Computed values

* Cl2Pb in P2_1/m, +1.5% isotropic strain within the (100) plane: DFT-HSE06 atomic volume 31 A^3/atom; vs measured: unstrained Cl2Pb (Pnma): volume = 25.91 Å³/atom (diffraction)
* BiIn2SbTe6 in Pm, -3% isotropic strain within the (001) plane: rVV10 (remark: without LO-TO splitting) highest Γ-point phonon frequency 152 cm⁻¹
* PtRh2Ru in I-4m2: DFT-HSE06 (remark: doubtful: it includes the strain energy of another functional's geometry) ΔHf 0.0 eV/atom
* I4InRb3 in Cmmm: DFT-r2SCAN unit cell dimension a 10.33 angstrom, b-axis lattice constant 14.60 angstrom, c lattice constant 5.166 angstrom, crystallographic density Dx 3.747 g/cm³, mean NN distance 3.615 angstrom
* ordered TaGe0.25Sn0.75 in Cmmm: DFT-PBEsol minimum optical phonon frequency ω_min at the Γ point (imaginary modes negative) -71.62 cm⁻¹
* SeTi3 in R-3c: PBEsol+U atomic volume 19 A^3/atom
* Ba2CoNZn in P4/mmm: DFT-HSE06 density of states N(E) averaged over approximately EF ± 0.2 eV 0.498 states/eV per atom, Hill-averaged shear modulus GH 27.88 GPa, Hill-averaged Young's modulus 71.55 GPa, single-crystal elastic constant C11 91.60 GPa, single-crystal elastic constant C12 21.25 GPa, single-crystal elastic constant C13 18.39 GPa
* NiO3Zr in R-3, +1.5% isotropic strain within the (10-10) plane: DFT-HSE06 (remark: without LO-TO splitting) highest Γ-point phonon frequency 664 cm⁻¹
* GdIr3Pt2 in Cmmm: DFT-HSE06 density of states N(E) averaged over approximately EF ± 0.4 eV 0.548 states/eV per atom, spin polarization near EF 2.56 %, largest local magnetic moment (spin contribution) 7.070 Bohr magnetons
* LuNbO4 in F-43m: r2SCAN+D3(BJ) computed direct gap Eg,dir 5.194 eV
* Be5MgS2Te4 in P3m1, -1.5% strain applied along the [0001] axis: DFT-r2SCAN computed direct gap Eg,dir 1.591 eV
* K2PbSe2 in P-3m1: DFT-r2SCAN (remark: doubtful) orientationally averaged effective hole mass (harmonic average) 1.522 m0
* Ag2SrY in P4/mmm: DFT-r2SCAN computed energy gap 0.0 eV
* NbPd2 in Immm, (100) biaxial strain, ε∥ = -3%, ε⊥ = 0: DFT-PBEsol (remark: without LO-TO splitting) highest Γ-point phonon frequency 234 cm⁻¹
* CuPtO3 in R-3: DFT-r2SCAN ΔHf -0.6 eV/atom
* Mg3Ti4 in P6/mmm, fixed Ti4Al3 cell: rMS-RPBEl density of states N(E) averaged over approximately EF ± 0.2 eV 1.406 states/eV per atom
* Rh3Cu in P4/mmm: DFT-r2SCAN ΔHf 0.0 eV/atom
* Heusler-type Mn3Si, -2.4% strain applied along the [001] axis: DFT-PBEsol (remark: doubtful) crystallographic density Dx 7.489 g/cm³, mean NN distance 2.404 angstrom, distance from silicon to the closest atom in its first coordination shell 2.404 angstrom, longest Si bond length in the first coordination shell 2.404 angstrom, average lateral strain 0.883 %; vs measured: unstrained Mn3Si (Fm-3m): density = 6.72 g/cm³
* IrPtSi2Zr2 in Pmn2_1: DFT-PBEsol ΔHf -1.2 eV/atom
* AlB3N4 in P-4m2: BLYP (remark: doubtful: it includes the strain energy of another functional's geometry) ΔHf -1.2 eV/atom
* BaCrF6 in R-3m, pressure: 8 GPa: DFT-PBEsol density of states N(E) averaged over approximately EF ± 0.2 eV 0.875 states/eV per atom, spin polarization near EF 100 %, largest local magnetic moment (spin contribution) 1.676 Bohr magnetons
* Zr3Cu2AuAl3 in P-62m: DFT-HSE06 computed energy gap 0.0 eV
* Cl4F2K2Si in C2/m: DFT-PBEsol highest Γ-point phonon frequency of the simulation cell 811.3 cm⁻¹
* ordered BaTe1.5S0.5 in P1: optB88-vdW atomic volume 39 A^3/atom